Computed values

BaLaAlTiO6 (Pmmm, no. 47) / r2SCAN / mean atomic volume: 11.8 Å^3/atom
Mn7SbO8(AsO4) (Imma, no. 74), (001) slab / r²SCAN+U / CO adsorption energy at a metal or metalloid cation site: -0.43 eV
Mg3Te2Se (Cc) / r²SCAN+rVV10 / theoretical electronic band gap: 2.94 eV
BiZn2O2(PO4) (Pnma, no. 62), (212) slab / r2SCAN / γ_surf: 0.74 J/m²
Nd12ScMg45 (R3m, no. 160) / r2SCAN / shear modulus μ: 22 GPa / Young's modulus (Y): 57 GPa
Be2SnSiP4 (I-4, no. 82) / HSE06 / theoretical direct gap E_g^dir: 1.91 eV
AgNi2SnTe2 (P63/mmc) / r2SCAN / formation enthalpy: -0.16 eV/atom
V2MoO7 (P213, no. 198) / r²SCAN+U / formation enthalpy: -2.22 eV/atom
Cu2Th3S7 (P63), neutral S vacancy / r2SCAN / net moment change per monovacancy (ΔM_vac): 0.00 μ_B
Zn2PCl (I-42d) / evGW0 from r²SCAN / smallest direct gap from eigenvalue self-consistent GW0: 3.63 eV
tungstenite (WS2) (P63/mmc, no. 194) / HSE06 / theoretical electronic band gap: 1.50 eV [experiment: band gap 1.35 eV (2H)]
BaSnS2 (R-3, no. 148) / HSE06 / theoretical electronic band gap: 2.99 eV [experiment: BaSnS2 (monoclinic, P21/c): band gap 2.4 eV]
Ca2Y2HfSi3O13 (010) surface (P-1, no. 2) / DD-RSH-CAM, as a correction to r²SCAN+rVV10 / depth of the valence band maximum below the vacuum level from DD-RSH-CAM: 8.14 eV / EA (DD-RSH-CAM): -0.43 eV
Co3Ir3Al2 (103) surface (P4/mmm, no. 123) / r2SCAN / γ_surf: 2.37 J/m²
NiInO3 (R3, no. 146) / r2SCAN / formation enthalpy: -1.40 eV/atom
Hf3SiO8 (P-43m, no. 215) / r²SCAN+rVV10 / mean atomic volume: 10.3 Å^3/atom